DFT results

We ran MACE-MPA-0 (machine-learned potential) on MgCd3Zn2O6 (P3m1) (P3m1 order with 12% unlike pairs) and found that its polycrystalline shear modulus in the Voigt-Reuss-Hill approximation is 26.39 GPa, its modulus of elasticity (Hill average) is 72.82 GPa, its C11 is 134.2 GPa, its C12 is 76.59 GPa, its C13 is 79.40 GPa and its C33 is 174.8 GPa.

When hexagonal SnP (P-6m2) is calculated with DFT (PBEsol), the density of states within about 0.2 eV of the Fermi energy is 0.390 states/eV per atom, the mean Fermi velocity ⟨vF⟩ is 10.47 10⁵ m/s and the energy relative to the I4mm phase is 157.5 meV atom⁻¹.

When InN (ε_biax = -0.75% in the (0001) plane) is calculated with GFN1-xTB (tight binding), the strain energy Es is 0.810 meV atom⁻¹ and the average in-plane stress (σxx + σyy)/2 (tensile > 0) is -1.002 GPa.

When lacunar spinel V₄GaS₈ (F-43m) is calculated with DFT (PBEsol), the volume per atom is 16.7 Å³ per atom. When it is measured, the volume is 17.34 Å³/atom (diffraction).

We ran DFT (PBEsol) on a free-standing 2D crystal of MnSSe and found that its density of states within about 0.2 eV of the Fermi energy is 0.435 states/eV per atom, its spin polarisation of the electronic states near the Fermi level is -37.14 % and its maximum spin magnetic moment on a single atom is 2.550 μ_B.

We ran DFT (PBE) on GaInSb2 (P3m1) and found that its polycrystalline shear modulus in the Voigt-Reuss-Hill approximation is 22.19 GPa, its modulus of elasticity (Hill average) is 56.10 GPa, its C11 is 70.55 GPa, its C12 is 26.70 GPa, its C13 is 18.97 GPa and its C33 is 86.37 GPa.

We ran optB88-vdW on PtCu3Al8 (C2) (remark: doubtful: it includes the strain energy of another functional's geometry) and found that its formation energy is -0.34 eV atom⁻¹.

When tetragonal CoPdNi₆ (P4/mmm) is calculated with r2SCAN meta-GGA, the mass density is 9.595 g/cm3, the mean nearest-neighbour (NN) spacing is 2.461 Å, the unit-cell edge length a is 3.577 Å, the cell length c is 7.000 Å and the mean bond length between the Co site and its 12 nearest neighbours is 2.469 Å.

We ran DFT (PBEsol) on cubic ordered Ba₀.₅Ca₀.₅HfO₃ (Fm-3m) and found that its volume per atom is 13.8 Å³ per atom.

When rhombohedral In₂Al₂O₃S₃ (R3) (external pressure of 15 GPa) is calculated with PBE+D3, the density of states within about 0.2 eV of the Fermi energy is 0.168 states/eV per atom.

We ran DFT-LDA on SiGe3 (P3m1) and found that its volume per atom is 21.4 Å³ per atom.

When tetragonal TiGeO₄ (P-42₁m) is calculated with HSE06 hybrid DFT, the calculated smallest direct gap is 3.126 eV.

We ran rev-vdW-DF2 on trigonal SnNb₂S₆ (P-3m1) (at the lattice parameters of SnPt₂S₆) (remark: without LO-TO splitting) and found that its maximum zone-center phonon frequency (no LO-TO splitting) is 355 cm-1.

When orthorhombic ordered AlP₀.₅As₀.₅ (Ima2) is calculated with TPSS, the harmonic mean of the directional hole effective masses is 0.323 m0.

When trigonal ordered Mg₀.₅Cd₀.₅S (P3m1) (-2% axial strain in the [11-20] direction) is calculated with DFT (PBEsol), the unit-cell edge length a is 4.084 Å, the cell length c is 6.611 Å, the mass density is 3.545 g/cm3, the mean nearest-neighbour (NN) spacing is 2.464 Å, the shortest Cd–neighbor distance in the first coordination shell is 2.509 Å and the longest Cd–neighbour distance in the first coordination sphere is 2.523 Å.

We ran mBJ on tetragonal ordered CsIn₀.₅Ga₀.₅Se₂ (I-42m) and found that its harmonic mean of the directional hole effective masses is 0.790 m0.

We ran PET-MAD-S 1.6 (machine-learned potential) on cubic Ba (Im-3m) and found that its bulk modulus K is 9 GPa. In experiments on it, the bulk modulus is 10.5 GPa.

When trigonal Se (-2.25% axial strain in the [11-20] direction) is calculated with revPBE+D3, the minimum optical phonon frequency ω_min at the Γ point (imaginary modes negative) is 111.8 cm-1.

We ran WC+SOC on L12 Pt₃In (Pm-3m) and found that its calculated band gap Eg is 0.00 eV. When Pt3In (Pm-3m) is measured, the band gap is 0 eV (Cu3Au type, a metal, no gap).

When trigonal Si₂CGe (P3m1) (+2.25% axial strain in the [1-100] direction) is calculated with DFT (PBEsol), the mean transverse normal strain is -0.559 %.

When a free-standing 2D crystal of BiSbSe₃ is calculated with DFT-LDA, the in-plane ⟨Y2D⟩ is 70.74 N/m.

When MnGeO₃ ilmenite (uniaxially strained by -3.6% along [0001], zero transverse strain) is calculated with revTPSS, the calculated band gap Eg is 1.20 eV.

When HgCd7S6Te2 (P3m1) (+2% biaxial strain in the (0001) plane, other dimensions held) is calculated with MACE-MPA-0+D3(BJ) (machine-learned potential), the strain energy Es is 7.030 meV atom⁻¹ and the average in-plane stress (σxx + σyy)/2 (tensile > 0) is 1.954 GPa.

We ran DFT (PBE) on a free-standing 2D crystal of BiVTe₃ (at the lattice parameters of BiSbTe₃) (remark: doubtful) and found that its valence band maximum below the vacuum level is 4.54 eV.

When tetragonal ordered Ba₀.₅Ca₀.₅TiO₃ (P4/mmm) (P4/mmm configuration, 67% heteroatomic pairs) is calculated with MACE-MPA-0+D3(BJ) (machine-learned potential), the volume per atom is 12.2 Å³ per atom.

We ran PBE+D3(BJ) on monoclinic GaB₃N₂As₂ (Cm) and found that its mass density is 4.497 g/cm3, its mean nearest-neighbour (NN) spacing is 1.676 Å, its unit-cell edge length a is 15.96 Å, its b-axis length is 2.577 Å, its cell length c is 5.293 Å and its angle β between the conventional lattice vectors a and c is 108.1 deg.

We ran DFT (PBE) on CrFeAs2 (P-3m1) (+1.5% biaxial strain in the (0001) plane) and found that its unit-cell edge length a is 3.697 Å, its cell length c is 5.173 Å, its mass density is 6.988 g/cm3, its mean nearest-neighbour (NN) spacing is 2.466 Å, its shortest As–neighbor distance in the first coordination shell is 2.435 Å and its longest As–neighbour distance in the first coordination sphere is 2.561 Å.

When trigonal BeZnO₂ (P3m1) (ε_biax = +1.5% in the (0001) plane) is calculated with DFT (PBE) (remark: without LO-TO splitting), the maximum zone-center phonon frequency (no LO-TO splitting) is 817 cm-1.

We ran PBE+D3(BJ) on tetragonal Bi₂Pd (I4/mmm) (-2.4% axial strain in the [110] direction) and found that its minimum optical phonon frequency ω_min at the Γ point (imaginary modes negative) is 37.84 cm-1.

When trigonal Pb₃HgSTe₃ (P3m1) is calculated with PET-OMat-S (machine-learned potential) (remark: without LO-TO splitting), the maximum zone-center phonon frequency (no LO-TO splitting) is 204 cm-1.

When rhombohedral YAlN₂ (R-3m) is calculated with DFT-LDA, the polycrystalline shear modulus in the Voigt-Reuss-Hill approximation is 103.8 GPa, the modulus of elasticity (Hill average) is 266.3 GPa, the C11 is 358.1 GPa, the C12 is 140.6 GPa and the C13 is 100.6 GPa.

We ran RPBE on cubic RbAu (Pm-3m) (ε_biax = +0.75% in the (001) plane) and found that its volume per atom is 43.1 Å³ per atom. Measurements on unstrained RbAu (Pm-3m) find a volume of 34.64 Å³/atom (diffraction).